DFT results

## silver monoiodide (F-43m, no. 216)
HSEsol results
theoretical band gap: 2.35 eV
measured: band gap 2.8 eV (zincblende)

## C14 Mn2Sc
PBE results
largest atomic moment: 1.65 μB
magnetisation: 0.00 T
size of the spin polarisation at Fermi level: 0.0 %
lead of parallel spins over the best other order: -40 meV per magnetic atom

## ordered Sr0.75Ca0.25O (Pm-3m, no. 221)
r²SCAN results
density: 4.64 g/cm³
energy above competing phases: 37 meV/atom
cohesive energy: 5.35 eV/atom

## FeMnLu2O6 (P21/c, no. 14)
r²SCAN+U results
volume: 11.0 Å³/atom

## Pt2FeV (P4/mmm, no. 123)
PBE results
energy of formation: -0.41 eV/atom

## FeB2O3F2 (Cm)
r²SCAN+U results
density: 3.41 g/cm³
energy above competing phases: 16 meV/atom

## Ru4FeTiGe2 (I41/amd, no. 141)
r²SCAN+rVV10 results
energy of formation: -0.51 eV/atom

## Ni6Mg2B (Fm-3m, no. 225)
PBEsol results
energy of formation: -0.27 eV/atom

## FeB-type CuEu
r²SCAN+U results
energy of the trivalent state above the divalent one: 0.82 eV per ion
shrinkage in volume from the divalent to the trivalent state: 13.2 %

## dipraseodymium trioxide (R-3c, no. 167)
HSE06 results
remark: 4f levels left out
theoretical least direct gap: 5.54 eV

## RbP2N3S (P21, no. 4)
r²SCAN+rVV10 results
theoretical least direct gap: 4.51 eV

## cesium hexabromoselenate(IV) (P-3m1, no. 164)
optB86b-vdW results
net moment: 0.00 μB/atom

## CrMoO4 (I41md), double counting: following, kelvin: 600
PBEsol+DMFT at 600 K, paramagnetic results
gap of the paramagnet by DMFT: 0.6 eV
paramagnet's largest lasting local moment along one axis by DMFT: 2.9 μB
largest instantaneous local moment along one axis by DMFT: 3.06 μB

## Mn2F5 (Imma)
r²SCAN+U fit to orders results
Curie-Weiss temperature by the fit to orders: 444 K
measured: Mn2F5 (phase not stated): Curie-Weiss temperature -45 K (magnetic susceptibility)

## Sn2Pd6Sb (P-62m, no. 189)
r²SCAN results
density: 10.73 g/cm³
energy above competing phases: -1 meV/atom
cohesive energy: 4.24 eV/atom
states at Fermi level: 0.22 per eV per atom

## CrCs3F5 (P4/mbm, no. 127)
r²SCAN+U results
remark: the magnetic order is undecided
largest atomic moment: 3.09 μB
magnetisation: 0.24 T
lead of parallel spins over the best other order: 0.0 meV per magnetic atom

## SbAsF8 (P1)
r²SCAN+D4 results
energy of formation: -2.37 eV/atom

## HeK2SiF6 (Fm-3m, no. 225)
r²SCAN+rVV10 results
density: 2.80 g/cm³
energy above competing phases: 22 meV/atom
cohesive energy: 4.29 eV/atom

## strontium perchlorate (I-4, no. 82)
r²SCAN results
theoretical least direct gap: 6.71 eV

## Pt5La (P6/mmm, no. 191)
r²SCAN results
volume: 18.8 Å³/atom
measured: volume 18.42 Å³/atom (diffraction)

## YbClF (P4/nmm, no. 129)
PBE0 results
volume: 18.0 Å³/atom

## Rb2KIrO6 (I4/m)
r²SCAN results
net moment: 0.00 μB/atom

## RuB2P6 (P1)
r²SCAN results
density: 4.11 g/cm³
energy above competing phases: 151 meV/atom
cohesive energy: 4.69 eV/atom

## BeLiBO3 (Cc, no. 9)
r²SCAN results
volume: 7.9 Å³/atom
measured: BeLiBO3 (P-1): volume 8.54 Å³/atom (293 K, diffraction)